DFT results

## germanium
r2SCAN+D3 results
rigidity modulus μ of the isotropic aggregate: 56.2 GPa
Young's modulus (isotropic average): 134 GPa
polycrystalline Poisson's ratio ν: 0.196
stiffness matrix element C11: 129 GPa
stiffness matrix element C12: 45.9 GPa
stiffness matrix element C13: 45.9 GPa
experimental value: shear modulus 54.8 GPa, Young's modulus 128 GPa, Poisson's ratio 0.279, C11 128.53 GPa (single crystal, 293 K, high purity), C12 48.3 GPa (diamond, 300 K)

## scandium fluoride (space group Pm-3m)
B3LYP results
rigidity modulus μ of the isotropic aggregate: 43.2 GPa
Young's modulus (isotropic average): 113 GPa
polycrystalline Poisson's ratio ν: 0.301
stiffness matrix element C11: 245 GPa
stiffness matrix element C12: 19.1 GPa
stiffness matrix element C13: 19.1 GPa

## reedmergnerite (NaSi3BO8)
optB86b-vdW results
rigidity modulus μ of the isotropic aggregate: 47.4 GPa
Young's modulus (isotropic average): 117 GPa
polycrystalline Poisson's ratio ν: 0.235
stiffness matrix element C11: 214 GPa
stiffness matrix element C12: 13.1 GPa
stiffness matrix element C13: 49.2 GPa

## bismuth-I
LAK results
rigidity modulus μ of the isotropic aggregate: 8.64 GPa
Young's modulus (isotropic average): 22.6 GPa
polycrystalline Poisson's ratio ν: 0.311
stiffness matrix element C11: 52.8 GPa
stiffness matrix element C12: 17.4 GPa
stiffness matrix element C13: 13.2 GPa
experimental value: shear modulus 12 GPa, Young's modulus 32.5 GPa (polycrystal, 298 K), Poisson's ratio 0.33 (α-As type), C11 63.22 GPa (single crystal, ultrasonic pulse echo), C12 24.4 GPa (single crystal, ultrasonic pulse echo), C13 24.7 GPa (trigonal, single crystal, 298 K, adiabatic)

## NaCrSi2O6 pyroxene
MS2 results
rigidity modulus μ of the isotropic aggregate: 78.1 GPa
Young's modulus (isotropic average): 195 GPa
polycrystalline Poisson's ratio ν: 0.251
stiffness matrix element C11: 227 GPa
stiffness matrix element C12: 93.1 GPa
stiffness matrix element C13: 60.0 GPa

## mullite-type BiMn2O5
r2SCAN+D4 results
rigidity modulus μ of the isotropic aggregate: 76.2 GPa
Young's modulus (isotropic average): 196 GPa
polycrystalline Poisson's ratio ν: 0.287
stiffness matrix element C11: 172 GPa
stiffness matrix element C12: 112 GPa
stiffness matrix element C13: 94.5 GPa

## BaSO4 (space group Pnma)
MS2 results
rigidity modulus μ of the isotropic aggregate: 17.8 GPa
Young's modulus (isotropic average): 48.3 GPa
polycrystalline Poisson's ratio ν: 0.357
stiffness matrix element C11: 93.2 GPa
stiffness matrix element C12: 48.7 GPa
stiffness matrix element C13: 34.9 GPa
experimental value: shear modulus 23.8 GPa (barite, isotropic polycrystal average), Young's modulus 57.8 GPa (barite, polycrystal, natural massive barite), Poisson's ratio 0.31 (barite, isotropic polycrystal average)

## epsilon-iron monosilicide (space group P213)
r²SCAN results
rigidity modulus μ of the isotropic aggregate: 134 GPa
Young's modulus (isotropic average): 328 GPa
polycrystalline Poisson's ratio ν: 0.222
stiffness matrix element C11: 367 GPa
stiffness matrix element C12: 112 GPa
stiffness matrix element C13: 112 GPa
experimental value: shear modulus 116.5 GPa (ultrasonic interferometry with synchrotron X-rays), Young's modulus 310 GPa, C11 346.3 GPa (single crystal, 6.5 K, ultrasonic pulse-echo), C12 112.9 GPa (single crystal, 292.8 K, ultrasonic pulse-echo)

## half-Heusler HfCoSb (space group F-43m)
revPBE+D3 results
rigidity modulus μ of the isotropic aggregate: 93.4 GPa
Young's modulus (isotropic average): 234 GPa
polycrystalline Poisson's ratio ν: 0.251
stiffness matrix element C11: 306 GPa
stiffness matrix element C12: 81.4 GPa
stiffness matrix element C13: 81.4 GPa
experimental value: Young's modulus 192 GPa (half-Heusler, polycrystal, PEM)

## hauerite (MnS2) (space group Pa-3)
r2SCAN0 results
rigidity modulus μ of the isotropic aggregate: 39.0 GPa
Young's modulus (isotropic average): 98.7 GPa
polycrystalline Poisson's ratio ν: 0.266
stiffness matrix element C11: 125 GPa
stiffness matrix element C12: 42.8 GPa
stiffness matrix element C13: 42.8 GPa

## B2 cesium iodide
AM05 results
rigidity modulus μ of the isotropic aggregate: 5.62 GPa
Young's modulus (isotropic average): 14.1 GPa
polycrystalline Poisson's ratio ν: 0.253
stiffness matrix element C11: 21.1 GPa
stiffness matrix element C12: 3.7 GPa
stiffness matrix element C13: 3.7 GPa
experimental value: shear modulus 7.4 GPa (298 K, Hill average of single-crystal elastic constants, ultrasonic), Young's modulus 18 GPa, Poisson's ratio 0.26 (CsCl type), C11 24.6 GPa (CsCl structure, 298 K, adiabatic), C12 6.7 GPa (single crystal, 298 K, adiabatic)

## delafossite palladium cobaltate
GGA-PBE results
rigidity modulus μ of the isotropic aggregate: 85.6 GPa
Young's modulus (isotropic average): 225 GPa
polycrystalline Poisson's ratio ν: 0.315
stiffness matrix element C11: 305 GPa
stiffness matrix element C12: 116 GPa
stiffness matrix element C13: 131 GPa

## indium antimonide
GGA-PBE results
rigidity modulus μ of the isotropic aggregate: 19.5 GPa
Young's modulus (isotropic average): 49.8 GPa
polycrystalline Poisson's ratio ν: 0.274
stiffness matrix element C11: 54.1 GPa
stiffness matrix element C12: 27.9 GPa
stiffness matrix element C13: 27.9 GPa
experimental value: shear modulus 23 GPa (isotropic average), Young's modulus 61.9 GPa (zincblende, isotropic polycrystal average), Poisson's ratio 0.27 (sphalerite), C11 67.2 GPa (zincblende, 298 K), C12 36.7 GPa (single crystal, 298 K, adiabatic)

## yttrium gallium garnet (Y3Ga5O12)
rev-vdW-DF2 results
rigidity modulus μ of the isotropic aggregate: 83.0 GPa
Young's modulus (isotropic average): 213 GPa
polycrystalline Poisson's ratio ν: 0.282
stiffness matrix element C11: 266 GPa
stiffness matrix element C12: 111 GPa
stiffness matrix element C13: 111 GPa
experimental value: shear modulus 92 GPa (garnet, single crystal, average from measured elastic constants, Brillouin scattering), Young's modulus 235 GPa (garnet, single crystal, average from measured elastic constants, Brillouin scattering), Poisson's ratio 0.28 (garnet, single crystal, average from measured elastic constants, Brillouin scattering), C11 290.3 GPa (ultrasonic velocities), C12 116 GPa (single crystal)

## akimotoite (MgSiO3) (space group R-3)
PBE0 results
rigidity modulus μ of the isotropic aggregate: 133 GPa
Young's modulus (isotropic average): 330 GPa
polycrystalline Poisson's ratio ν: 0.242
stiffness matrix element C11: 468 GPa
stiffness matrix element C12: 156 GPa
stiffness matrix element C13: 80.6 GPa
experimental value: shear modulus 132 GPa (single crystal, Brillouin spectroscopy at room conditions), Poisson's ratio 0.24 (akimotoite), C11 472 GPa (ilmenite, single crystal), C12 153 GPa (single crystal, Brillouin spectroscopy at room conditions), C13 70 GPa (ilmenite, single crystal); MgSiO3 (phase not stated): Young's modulus 90 GPa (ceramic)

## B2 TiCo
r2SCAN+D4 results
rigidity modulus μ of the isotropic aggregate: 90.7 GPa
Young's modulus (isotropic average): 230 GPa
polycrystalline Poisson's ratio ν: 0.266
stiffness matrix element C11: 281 GPa
stiffness matrix element C12: 105 GPa
stiffness matrix element C13: 105 GPa
experimental value: shear modulus 54 GPa, Young's modulus 143 GPa, C11 203 GPa (rectangular parallelepiped resonance), C12 129 GPa (rectangular parallelepiped resonance)